We ran DFT-PBE on Al5Mo2Li3 in P4/mmm and found that its mass density is 3.78 g/cc, its formation energy with respect to competing phases is 149 meV atom⁻¹, its cohesion energy is 3.56 eV per atom and its electronic DOS g(EF) is 0.52 per eV per atom.
When CsBrF6 in R-3 is calculated with DFT-r2SCAN, the frequency of the highest optical mode at q = 0 neglecting LO–TO splitting is 558 cm-1, the Raman shift of the strongest line from 120 to 400 cm⁻¹ is 241 cm-1, the absolute Raman efficiency of the dominant line in the 120–400 cm⁻¹ window is 71.4 10⁻⁹ per cm and steradian, the Raman efficiency summed over all non-longitudinal modes between 120 and 400 cm⁻¹ is 108.1 10⁻⁹ per cm and steradian and the Raman area ratio A_peak/A_total (strongest peak within 120–400 cm⁻¹ over full spectrum) is 16 %. When it is measured, the highest zone-centre phonon is 562 cm⁻¹ (powder, Raman).